Na5SnP3 (P21/c): theory against experiment

Volume: measured: 23.00 Å³/atom (diffraction) | calculated: HSE06 22.74 Å³/atom; r²SCAN 22.69 Å³/atom